Y2SiI2 in R-3m by r2SCAN+D4 → crystallographic density Dx 4.66 g cm⁻³, decomposition energy (negative if stable) -32 meV per atom
Y2PtSi in Amm2 by r²SCAN → enthalpy of formation -1.12 eV atom⁻¹
AgAuCd2 in Fm-3m by r²SCAN → crystallographic density Dx 11.73 g cm⁻³, decomposition energy (negative if stable) 6 meV per atom, electronic density of states at the Fermi level N(EF) 0.24 per eV per atom
Ta6Nb5(112) slab in C2/m by r2SCAN+rVV10 → surface formation energy 2.71 J/m2
RhV2S4 in C2/m by time-dependent r2SCAN → main EELS peak energy (TDDFT) 23.3 eV
Cd8Te7Se in F-43m by r²SCAN → theoretical Kane energy at the minimum direct band gap 8.54 eV
Cu4Mg2V6O21 in P1 by r2SCAN+U (remark: without LO-TO splitting) → highest optical phonon frequency at Γ 996 cm⁻¹
Ca2Cu2Si3 in Cmcm by r²SCAN → r2SCAN resistivity of a square wire of width 8 nm at 300 K 31.8 μΩ·cm
Zr3ZnC in Cmcm by r²SCAN → enthalpy of formation -0.59 eV atom⁻¹
Sc3Co2Ga9 in Immm, double counting: fixed, kelvin: 600, wavelength: 800 by r2SCAN+DMFT at 600 K with a fixed double counting → band gap in the paramagnetic state (DMFT optics) 0.0 eV, 800 nm optical reflectivity within DMFT 56 %, α_DMFT(λ = 800 nm) 51.2 per μm, ratio of DMFT to DFT optical spectral weight up to 0.5 eV 93 %, α_sol (flat metal surface, DMFT) 43 %, light transmittance τv (metal film, thickness 10 nm, DMFT) 17 %
Cs2CdTe2 in Ibam by Boltzmann equation in r2SCAN → coherence fraction κC/(κP + κC) at 300 K from r2SCAN BTE calculations 12.89 %, max-to-min anisotropy ratio of the phonon thermal conductivity at 300 K from r²SCAN BTE calculations 2.23, lattice thermal conductivity along the least conductive direction at 300 K (BTE, r2SCAN) 0.36 W/mK, r2SCAN BTE mode-averaged phonon linewidth normalized by frequency at 300 K 3.98 %, average κL (r2SCAN, 300 K) 0.534 W/mK
Hf4GaN2(10-10) slab in P6_3/mmc by r²SCAN → work function φ 3.87 eV
wurtzite-derived Mg2SbN3 by r²SCAN → enthalpy of formation -0.53 eV atom⁻¹
tetragonal perovskite TiSnO3 in P4mm by HSE06 → average volume per atom 13.5 Å^3/atom
Zr6ZnO in P-1 by r²SCAN → average volume per atom 19.6 Å^3/atom
SrZnCl4 in I4_1/a by Boltzmann equation in r2SCAN → relative coherence contribution to the lattice thermal conductivity at 300 K (r2SCAN) 17.4 %, max-to-min anisotropy ratio of the phonon thermal conductivity at 300 K from r²SCAN BTE calculations 1.25, lattice thermal conductivity along the least conductive direction at 300 K (BTE, r2SCAN) 1.19 W/mK, mean relative phonon linewidth at 300 K (r2SCAN) 3.8 %, isotropic average of the lattice thermal conductivity tensor at 300 K (Boltzmann transport, r2SCAN meta-GGA) 1.39 W/mK
SbAsTe3 in C2/m by strained cells' stresses (r2SCAN+rVV10) → P-wave modulus M as provided to AMSET 48 GPa
AlSb in F-43m by HSEsol → optical dielectric constant 9.98, frequency of the lowest-lying optic mode at the zone centre 323 cm⁻¹, highest Γ-point phonon frequency including LO–TO splitting 344 cm⁻¹; vs measured: electronic permittivity = 10.2 (cubic)
cadmium thiogallate (CdGa2S4) by HSE06 → theoretical Eg^dir 3.26 eV, theoretical Eg (with SOC) 3.24 eV, crystallographic density Dx 3.90 g cm⁻³, decomposition energy (negative if stable) -30 meV per atom; vs measured: smallest direct gap = 3.44 eV (optical absorption), band gap = 3.44 eV (defect chalcopyrite, 298 K), density = 4.03 g/cm³ (defect chalcopyrite)
Mn6FeRh in P4/mmm, (110) surface by r²SCAN → surface formation energy 2.03 J/m2
skutterudite Rh2Ge3Se3 by r²SCAN → crystallographic density Dx 6.92 g cm⁻³, decomposition energy (negative if stable) -57 meV per atom, cohesive energy per atom 4.31 eV atom⁻¹; vs measured: RhGe1.5Se1.5 (alloy, skutterudite-type, ordered anions, R-3): density = 7.03 g/cm³ (298 K, X-ray density)
Ca2Pt3Al9(110) slab in Cmcm by r²SCAN → surface formation energy 1.41 J/m2
Nb6GeC3 in P2_1/m by r²SCAN → average interband ε2 from 800 to 2500 nm 46.3, mean absorption cross section per unit volume of a small sphere in water at wavelengths from 700 to 1350 nm 4.3 μm² per μm³, mean absorption cross section per unit volume of a small sphere in water at wavelengths from 400 to 700 nm 12.7 μm² per μm³
Li4GaCr3O8 in P2/m by Boltzmann equation in r2SCAN+U (remark: without scattering by spins) → ratio of maximum to minimum directional lattice thermal conductivity at 300 K from the Boltzmann transport equation with r2SCAN+U 2.12, smallest eigenvalue of the κ_lat tensor (r2SCAN+U, T = 300 K) 5.43 W/mK, average lattice thermal conductivity at 300 K from the Boltzmann transport equation with r2SCAN+U 9.29 W/mK
Zr5Si3B in P63/mcm, (11-20) surface by r²SCAN → surface formation energy 2.02 J/m2
Sr2Hf7O16 in R-3 by r2SCAN+rVV10 → rigidity modulus 100 GPa, Young's modulus (Y) 257 GPa
zinc-blende AlAs in F-43m by G0W0 from r2SCAN → hole Fermi-surface complexity factor from one-shot GW 2.2, G₀W₀ quasiparticle hole mass in the direction of smallest mass 0.58 m₀, maximum directional hole effective mass (G₀W₀) 0.58 m₀, assured Fermi surface complexity factor for holes from G0W0 2.2, assured G0W0 hole DOS effective mass 0.99 m₀
Ba2YGaTe5 in Cmc21 by r2SCAN+rVV10 → a-axis lattice thermal conductivity at 300 K (r2SCAN, phonon BTE) 2.59 W/mK, lattice thermal cond. κ_latt ∥ b (T = 300 K, r2SCAN, Boltzmann eq.) 0.64 W/mK, phonon thermal conductivity along the c axis at 300 K from r2SCAN Boltzmann transport calculations 0.93 W/mK, cutoff MFP giving half of the total lattice thermal conductivity at 300 K by the BTE with the r2SCAN meta-GGA 22.5 nm, average lattice thermal conductivity κL at 300 K without isotope scattering (Boltzmann transport equation, r2SCAN) 1.40 W/mK, 4ph scattering rate Γ_4ph normalised by the total rate for heat-carrying modes at 300 K (BTE with r2SCAN force constants) 7.9 %
LiPbP3O9 in P-1 by r2SCANh → average volume per atom 12.7 Å^3/atom; vs measured: volume = 12.63 Å³/atom (diffraction)
Mg2PN3 in Cmc21 by r²SCAN → theoretical electronic band gap 4.30 eV; vs measured: band gap = 5.3 eV (powder, N K-edge X-ray emission and absorption spectroscopy)
Hf3Ni2Si3 in Cmcm by r²SCAN → enthalpy of formation -0.90 eV atom⁻¹
RbZnBr3 in Cmc2_1 by r2SCAN, static, by perturbation theory → maximum co-polarised NLO coefficient d in the static limit 2.99 pm/V, powder-averaged static SHG coefficient 1.21 pm/V